Simulation summary

[PBE] HfZrSiN₃ (P3m1): volume = 10.6 Å³ per atom
[PBE] half-Heusler NiMnSb (F-43m): volume = 17.2 Å³ per atom [measured: volume = 17.29 Å³/atom (diffraction)]